DFT (LDA) run on CoNi3 in P63/mmc, No. 194, (0001) surface, 6.0 Å film finished: net magnetic moment = 0.96 μB per atom
HSE03 run on CdHgSSe in R3m, (11-20) surface, 6.4 Å film finished: theoretical band gap = 1.81 eV
PBE0 run on Sn2S3Se in C2/m finished: theoretical smallest direct gap = 2.541 eV
rev-vdW-DF2 run on fluorite-type CoSi2 in Fm-3m, (110) surface, 7.5 Å film finished: density of states within about 0.2 eV of the Fermi level = 0.633 states/eV per atom
DFT (r2SCAN) run on 6R-CaSi2 in R-3m, Sn substituting for Si (site 1 of 2), 1 in 16 finished: lattice constant a = 3.903 Å, lattice constant c = 30.74 Å, mean distance from the doped site to its 3 nearest neighbours = 2.565 Å, change in volume per atom = 3.086 %
DFT (LDA) run on orthorhombic germanium monosulfide finished: volume = 19.0 Å³ per atom [observed: volume = 20.54 Å³/atom (diffraction)]
DFT-PBE run on YTe in P63/mmc, (11-20) surface, 8.5 Å film finished: surface energy = 0.69 J/m²
DFT-PBE run on In3AlGa2P3As3 in P31m, No. 157, (10-10) surface, 12.3 Å film finished: surface energy = 0.35 J/m²
DFT-PBE run on HfZr2TiN4 in Cmmm, No. 65 finished: lattice constant a = 6.367 Å, lattice constant b = 9.030 Å, lattice constant c = 3.202 Å
DFT-PBE run on MoSiO4 in Cmmm, No. 65, (100) surface, 12.7 Å film (remark: doubtful) finished: work function = 6.00 eV
DFT (r2SCAN) run on WSTe in R3m, No. 160, two-dimensional (2D) nanosheet, 2 layers (remark: doubtful) finished: electron affinity = 5.82 eV
SCAN run on Sn3Ge5 in R3, No. 146 (remark: doubtful: it includes the strain energy of another functional's geometry) finished: formation energy = 0.20 eV per atom